With HSE06+D3, we obtain for CsGaS$_{2}$-mC16 in C2/c, #15 a calculated band gap E$_{g}$ of 4.51 eV.

With HSE06 hybrid DFT, we obtain for Ruddlesden-Popper Ba2SnO4 in I4/mmm a calculated minimum direct band gap of 4.82 eV and a calculated E$_{gap}$ with SO coupling of 4.46 eV.

Calculations on Al$_{15}$CoMg$_{8}$O$_{32}$ in R-3m, #166 with HSE06 hybrid DFT yield a calculated band gap E$_{g}$ of 5.40 eV.

With DFT (PBEsol), we obtain for GeNTi$_{2}$ in P6$_{3}$/mmc, #194 a formation energy per atom of -1.35 eV per atom.

Calculations on Ba$_{2}$F$_{10}$Mg$_{3}$ in C2/m, #12 with a hybrid's calculation of manganese's light (HSE06 ΔSCF on r2SCAN+U's structure, scaled to measurement) yield a photon energy of Mn(II) emission of 1.994 eV.

With revTPSS, we obtain for ordered Zr$_{0.5}$Ti$_{2.5}$N$_{2}$ in C2/m, #12 a formation energy per atom of -1.52 eV per atom.

With r2SCAN meta-GGA, we obtain for NiTa(01-15) surface in R-3m, #166 a surface formation energy of 2.83 J/m^2.

Calculations on P$_{2}$SiSr(111) surface in C2/c, #15 with r2SCAN meta-GGA yield a work function φ of 3.55 eV.

With HSE06, as a correction to r2SCAN+rVV10, we obtain for the (001) surface of BaTeO3 in P21/m an ionization energy of the lowest-energy surface (HSE06) of 5.66 eV and an EA (HSE06) of 1.88 eV.

With r2SCAN meta-GGA, we obtain for Ag$_{16}$B$_{15}$LuSe$_{32}$(100) surface in I-4, #82 a surface formation energy of 0.69 J/m^2.

Calculations on La$_{2}$MnSb$_{4}$ in P-4m2, #115 with r2SCAN meta-GGA yield a maximum on-site magnetic moment of 4.11 μ_B, a μ_0M_s of 0.26 T, a magnitude of the spin polarization at the Fermi level of 37 % and an energy gain of the FM state over the most stable alternative spin configuration of 5 meV per magnetic atom.

Calculations on GaNa$_{3}$S$_{3}$ in P2$_{1}$/c, #14 with r2SCAN meta-GGA yield a V/N of 22.4 Å3/atom.

In experiments on O4SeSr (P21/c), the density is 4.25 g/cm³. Calculations on O$_{4}$SeSr in P2$_{1}$/c, #14 with r2SCAN+rVV10 yield a mass per unit volume of 4.46 g/cc, a decomposition energy (negative if stable) of -139 meV atom⁻¹ and a cohesive energy (E$_{coh}$) of 4.56 eV per atom.

With HSE06 hybrid DFT, we obtain for samarium gallium garnet (Ga$_{5}$O$_{12}$Sm$_{3}$) (remark: 4f levels left out) a calculated band gap E$_{g}$ of 5.11 eV.

With DD-r2SCANH with spin-orbit coupling, we obtain for Hf$_{3}$O$_{13}$Pb$_{4}$Te in R3m, #160 a calculated band gap E$_{g}$ of 2.95 eV.

Calculations on Si$_{3}$Th$_{2}$ in P6/mmm, #191 with r2SCAN meta-GGA yield a bulk modulus of 99 GPa.

Calculations on YTe2S in Cmcm with r2SCAN+D4 yield a mass per unit volume of 5.80 g/cc, a decomposition energy (negative if stable) of 94 meV atom⁻¹ and a D(E$_{F}$) of 0.15 per eV per atom.

With r2SCAN+rVV10, we obtain for Cs$_{2}$Sb$_{3}$Te$_{6}$(111) surface in C2/m, #12 a surface formation energy of 0.23 J/m^2.

When Ge2In2O7 (C2/m) is measured, the band gap is 4.43 eV. With HSE06 hybrid DFT, we obtain for Ge$_{2}$In$_{2}$O$_{7}$ in Fd-3m, #227 a calculated minimum direct band gap of 3.16 eV.

As measured, CuInS4Sn (I-4) has a band gap of 1.4 eV (nanostructure, UV-vis absorption). Calculations on spinel CuInS$_{4}$Sn in Imma, #74 with HSE06 hybrid DFT yield a calculated minimum direct band gap of 1.53 eV.

With the study of adsorption in HSE06+D4 (starting from r2SCAN's structures), we obtain for the (001) surface of Cu2NiO3 in Pmmn (slab: large) an E$_{ads}$(H) from HSE06+D4 of -0.018 eV.

Calculations on the point defect Na$_\text{i}$ in wurtzite OZn with the study of a defect (r2SCAN, against HSE06's band edges) yield an energy of formation of the defect with the Fermi energy at the gap centre, in the growth limit that favours it of 0.51 eV and a ΔE$_{f}$ of the interstitial (E$_{F}$ at mid-gap, μ of the pure element) of -0.15 eV.

Calculations on F$_{48}$Fe$_{15}$MnRb$_{16}$ in Fmmm, #69 with HSE06 hybrid DFT yield a V/N of 14.9 Å3/atom.

With r2SCAN meta-GGA, we obtain for the neutral point defect V$_\text{O}$ in GeMgO$_{6}$Te in P4$_{2}$nm, #102 a vacancy-induced change in total magnetic moment of 0.00 μ_B.